compound; symmetry; system; theory; remark; result; experimental value
Sb2SSeI2; Pmn21; -; PBE+D3(BJ); -; theoretical band gap 1.43 eV; -
ordered Sc0.8In0.2N; No. 139; (001) in-plane biaxial strain of +1.5%, no out-of-plane cell relaxation; GGA-PBE; -; "mean distance to the nearest neighbour 2.250 Å; shortest distance from Sc to its first shell of neighbours 2.217 Å; longest distance from Sc to its first shell of neighbours 2.341 Å"; -
C1 Lu1 Re2 Si1; No. 63; -; GGA-PBE; -; volume 15.4 Å³ per atom; -
Hf1 O6 Si1 Sr2; No. 123; at 5 GPa; BLYP; -; volume 12.3 Å³ per atom; -
Ca1 Cd1 Mg2 S4; No. 8; -; GGA-PBEsol; -; "hole mass (harmonic mean over directions) 1.612 m_e; shear modulus (Hill average) 11.39 GPa; Young's modulus (Hill average) 31.85 GPa; Poisson's ratio (Hill average) 0.399; longitudinal speed of sound in a polycrystal 4.960 km/s"; -
alpha-alane (AlH3); -; at 1.5 GPa; WC; -; volume 7.7 Å³ per atom; AlH3 (Pnnm) at ambient pressure: volume 9.52 Å³/atom (293 K, diffraction)
K2SnCl6; Fm-3m; +1.2% uniaxial strain along [110]; PW91; -; volume 29.9 Å³ per atom; unstrained K2SnCl6 (Fm-3m): volume 27.64 Å³/atom (diffraction)
Ag9 Ni1 Sn3; No. 157; -; GGA-PBE; -; energy of formation 0.01 eV per atom; -
Hf2 V1 Zr1; No. 44; +0.5% equibiaxial strain in (001); GGA-PBEsol; -; "density of states within about 0.2 eV of the Fermi level 1.372 states/eV per atom; mean Fermi velocity 2.242 10⁵ m/s; spin polarisation near the Fermi level -34.53 %; largest spin moment on one atom 1.895 μB"; -
Cu3 Mg2 O5; No. 44; -; MACE-MPA-0 (machine-learned potential); without LO-TO splitting; top optical phonon 513 cm⁻¹; -
MnWCoNi; Fmmm; -0.75% biaxial strain in the (001) plane; r²SCAN; -; "density of states at the Fermi level 1.107 states/eV per atom; energy relative to the unstrained cell 2.681 meV/atom; mean in-plane stress, positive in tension -4.733 GPa"; -
ordered Ta0.5Nb0.5C; No. 123; -; GGA-PBEsol; -; volume 11.0 Å³ per atom; -
ZnInAlO4; Imma; -; GGA-PBE; -; mean electron mass 0.24 electron masses; -
Al7 La1 Mn5; No. 5; -; GGA-PBE; -; largest spin moment on one atom 2.620 μB; -
Hf1 O1 S3 Zr1; No. 6; -; MACE-MPA-0 (machine-learned potential); -; volume 19.8 Å³ per atom; -
As1 C1 Mn3; No. 221; -; MACE-MPA-0 (machine-learned potential); not the ground state; energy of formation -0.05 eV per atom; -
B4 Co1 Fe2 Ni1; No. 6; -; GGA-PBE; -; theoretical band gap 0.00 eV; -
Sc2GaN3; Immm; +3.6% uniaxial strain along [100], other dimensions held; PET-OMat-S (machine-learned potential); -; lowest optical phonon at the zone centre (negative if imaginary) 57.49 cm⁻¹; -
In2SeS; -; sheet, -1.2% biaxial strain in its plane; r²SCAN; -; "energy relative to the unstrained cell 2.604 meV/atom; mean in-plane stress, positive in tension -1.016 N/m"; -
O2 Si1; No. 46; at 4 GPa; GGA-PBEsol; -; "longest distance from O to its first shell of neighbours 1.624 Å; change in volume -12.24 %"; -
Cr1 Cs1 P2 Se7; No. 5; -; PBE0; -; theoretical band gap 2.86 eV; -
weberite-type Na2NiAlF7; -; +3.6% shear deformation between [100] and [001]; r²SCAN; -; net moment 0.18 μB per atom; unstrained Na2NiAlF7 (Imma): saturation moment per atom 0.00755 μB (spontaneous moment, extrapolated to 0 K, magnetisation)
S5 Ta2; No. 65; -; revTPSS; -; density of states within about 0.2 eV of the Fermi level 0.543 states/eV per atom; -
Co1 Hf4 Ir7; No. 12; -; PET-OMat-S (machine-learned potential); -; volume 16.4 Å³ per atom; -